DFT results

compound & space group & system & experimental value & theory & remark & result \\
\hline
Hf₃S₅Se & R3 & - & - & BEEF-vdW & - & mean electron mass 0.62 electron masses \\
HfSnS3Se & Cm & - & - & DFT-LDA & - & computed band gap 0.65 eV \\
LiRhO2 & R3m & - & - & DFT (PBEsol) & - & computed band gap 1.15 eV \\
Al₇As₅Sb₂ & R3m & at p = 6 GPa & - & DFT-LDA & - & computed band gap 0.37 eV \\
MoTaNb₂ & Cmm2 & - & - & PBEsol+DMFT & - & largest lasting moment of a d shell in the paramagnet 0.123 μB; largest instantaneous moment of a d shell 1.746 μB; mass enhancement of the quasiparticles 1.078 \\
Ti₂CuRu & Fm3̄m & - & - & LDA (VWN) & - & density of states within about 0.2 eV of the Fermi level 0.826 states/eV per atom; mean Fermi velocity 3.079 10⁵ m/s \\
ZnCuSr₂ & R3m & - & - & HSEsol & - & density of states within about 0.2 eV of the Fermi level 0.569 states/eV per atom; mean Fermi velocity 6.029 10⁵ m/s \\
CoAs₂O₆ & P3̄1m & - & ordered moment = 2.66 μB (for Co, low-temperature neutron powder diffraction) & DFT (PBEsol) & not the ground state & largest spin moment on one atom 2.591 μB \\
1T-PtSe2 & P-3m1 & +1.5% shear strain between [11-20] and [0001] & - & HSE06+D3(BJ) & doubtful: it relaxed to a cell whose proportions differ from the given one's by over 8% & lowest optical phonon at the zone centre (negative if imaginary) 187.6 cm⁻¹ \\
PbSn₃Co₂ & Fmm2 & - & - & DFT (PBEsol) & - & density of states within about 0.4 eV of the Fermi level 0.634 states/eV per atom; shear modulus (Hill average) 53.57 GPa; Young's modulus (Hill average) 138.0 GPa; highest zone-centre vibration of the computed cell 212.2 cm⁻¹; Poisson's ratio (Hill average) 0.288; longitudinal speed of sound in a polycrystal 4.185 km/s \\
Au₃CuF₈ & C2/m & - & - & HSE06+D3(BJ) & - & computed band gap 2.37 eV \\
C15b Laves phase SnCu₄Mg & - & - & - & DFT-LDA & without LO-TO splitting & top optical phonon 355 cm⁻¹ \\
InY₃N & Pm3̄m & - & - & DFT (PBEsol) & - & density 6.088 g/cm³; mean distance to the nearest neighbour 2.577 Å; lattice constant a 4.761 Å; mean distance from the Y site to its 2 nearest neighbours 2.380 Å \\
Na₂KCsTe₂ & P4mm & - & - & r²SCAN0 & - & computed smallest direct gap 3.693 eV \\
Pd₂GeSb & Pmc2₁ & constrained to the Rh₂GeSb lattice & - & vdW-DF-cx & - & density of states within about 0.2 eV of the Fermi level 0.443 states/eV per atom \\
Rb2ZnSe2 & Ibam & - & - & DFT (PBEsol) & - & mean electron mass 0.22 electron masses \\
Mg2CdSc6In3 & C2/m & - & - & LAK & doubtful: it includes the strain energy of another functional's geometry & energy of formation -0.33 eV per atom \\
W & Pm-3n & +1% uniaxial strain along [110], other dimensions held & unstrained W (β, Pm-3n): band gap = 0 eV (a metal, no gap) & HSE06 hybrid DFT & - & computed band gap 0.00 eV \\
AlAg₂BSe₄ & I4̄ & - & - & PET-OMAD-S (machine-learned potential) & - & elastic constant C44 14.08 GPa; Poisson's ratio (Hill average) 0.386; longitudinal speed of sound in a polycrystal 4.066 km/s; transverse speed of sound in a polycrystal 1.754 km/s; elastic Debye temperature 212.8 K \\
B2 PdMn & Pm3̄m & shear strain of +1.8% between the [110] and [001] directions & - & r2SCAN meta-GGA & not the ground state; without LO-TO splitting & top optical phonon 212 cm⁻¹ \\
InTlFr₂Cl₆ & Fm3̄m & - & - & HSE06 hybrid DFT & - & computed smallest direct gap 4.279 eV \\
Pb₂MgS₂Se & I4/mmm & - & - & PET-OMAD-S (machine-learned potential) & without LO-TO splitting & top optical phonon 264 cm⁻¹ \\
Al₂NP & Pmn2₁ & - & - & DFT (PBEsol) & - & lowest optical phonon at the zone centre (negative if imaginary) 82.11 cm⁻¹; mean lattice thermal conductivity at 300 K 28.65 W/(m K); mean lattice thermal conductivity at 300 K with a single isotope of each element 28.65 W/(m K) \\
Ir₅Ta & Cmmm & (001)-plane biaxial strain: +1.5%, cell clamped out of plane & - & r2SCAN meta-GGA & - & mean distance to the nearest neighbour 2.735 Å; shortest distance from Ta to its first shell of neighbours 2.743 Å; longest distance from Ta to its first shell of neighbours 2.788 Å \\